## Cd3Hg2Te5 [No. 160]
DFT-PBE results
volume per atom: 36.5 Å³ per atom

## AuCuSn8 [C222]
DFT-PBEsol results
volume per atom: 24.5 Å³ per atom

## Al6P2As3Sb [P3m1]
PET-OMat-S (machine-learned potential) results
volume per atom: 18.7 Å³ per atom

## Ga3AlP4 [R3m], at 3 GPa
DFT-PBE results
volume per atom: 20.1 Å³ per atom

## Cr3InN [No. 221]
DFT-PBE results
volume per atom: 12.1 Å³ per atom

## GeSi5 [No. 119], -2.25% biaxial strain parallel to (001)
Tersoff (force field) results
volume per atom: 20.0 Å³ per atom

## cristobalite-type GeO2 [No. 92], -2.4% biaxial strain parallel to (001)
PET-MAD-S 1.6 (machine-learned potential) results
volume per atom: 14.2 Å³ per atom
experiment: unstrained GeO2 (P42/mnm): volume 9.22 Å³/atom (diffraction)

## Ta3W2Pt5 [No. 123]
DFT-PBEsol results
volume per atom: 15.5 Å³ per atom

## hexagonal diamond Si [No. 194]
DFT-r2SCAN results
volume per atom: 20.1 Å³ per atom
experiment: Si (Fd-3m): volume 20.02 Å³/atom (298 K, diffraction)

## TiSiC2 [P3m1], -1.5% biaxial strain in the (0001) plane
DFT-r2SCAN results
volume per atom: 11.5 Å³ per atom

## paraelectric LiNbO3 [R-3c], -2% biaxial strain in the (11-20) plane
DFT-PBE results
volume per atom: 10.5 Å³ per atom
experiment: unstrained LiNbO3 (R-3c): volume 10.29 Å³/atom (diffraction)

## VO2 [No. 141]
SevenNet-l3i5 (machine-learned potential) results
volume per atom: 11.5 Å³ per atom
experiment: VO2 (P21/c): volume 9.79 Å³/atom (diffraction)

## thortveitite-type Mn2V2O7, +3% biaxial strain parallel to (100)
PET-OMat-S (machine-learned potential) results
volume per atom: 13.6 Å³ per atom
experiment: unstrained Mn2V2O7 (C2/m): volume 12.85 Å³/atom (diffraction)

## Cs2LiSbCl6 [No. 225], at 4 GPa
DFT-PBE results
volume per atom: 26.3 Å³ per atom

## TaNbN2 [No. 187]
PET-OMat-S (machine-learned potential) results
volume per atom: 11.0 Å³ per atom

## SnPtS4 [No. 10]
PBE+D3(BJ) results
volume per atom: 20.0 Å³ per atom

## tetragonal K2SnBr6 [P4/mnc], -1.2% biaxial strain in the (001) plane
MACE-MPA-0 (machine-learned potential) results
volume per atom: 35.7 Å³ per atom

## Hf3ZrSe8 [No. 10], +1.5% biaxial strain parallel to (100)
PBE+D3(BJ) results
volume per atom: 24.8 Å³ per atom

## HfTiS4 [No. 156]
PET-OMat-S+D3(BJ) (machine-learned potential) results
volume per atom: 20.2 Å³ per atom

## Cs2InBiCl6 [P4/mmm]
DFT-PBEsol results
volume per atom: 33.8 Å³ per atom

## WMoO6 [Amm2], +3% uniaxial strain along [010]
DFT (LDA) results
volume per atom: 13.8 Å³ per atom

## CrVO4-type PVO4, -0.75% biaxial strain parallel to (001)
DFT-r2SCAN results
volume per atom: 10.7 Å³ per atom
experiment: unstrained PVO4 (Cmcm): volume 10.65 Å³/atom (diffraction)

## SrTi2HfO6 [No. 155], at 3 GPa
SevenNet-0 (machine-learned potential) results
volume per atom: 11.5 Å³ per atom

## rock-salt SnS [No. 225]
DFT-PBEsol results
volume per atom: 23.6 Å³ per atom
experiment: volume 24.39 Å³/atom (diffraction)

## Tl2Pb2CrO6 [No. 139]
DFT-PBE results
volume per atom: 15.4 Å³ per atom

## TaNbSe8 [P422]
DFT-PBEsol results
volume per atom: 22.5 Å³ per atom

## Ge4Sb2BrI [No. 8]
PET-MAD-S 1.6 (machine-learned potential) results
volume per atom: 27.9 Å³ per atom

## PtPdSi [No. 216], -3% [001] uniaxial strain
rev-vdW-DF2 results
volume per atom: 15.5 Å³ per atom

## BN [P-6m2]
rVV10 results
volume per atom: 9.0 Å³ per atom
experiment: BN (F-43m): volume 5.91 Å³/atom (diffraction)

## Sn3Ge8Si3 [No. 8], +1.5% [001] uniaxial strain
SevenNet-0 (machine-learned potential) results
volume per atom: 25.4 Å³ per atom

## Co2Cu2AlGaAs2 [No. 6], -1.2% biaxial strain parallel to (100)
DFT-PBE results
volume per atom: 14.0 Å³ per atom

## Au2ClBr [No. 109], -2.4% biaxial strain parallel to (001)
SevenNet-0+D3(BJ) (machine-learned potential) results
volume per atom: 26.0 Å³ per atom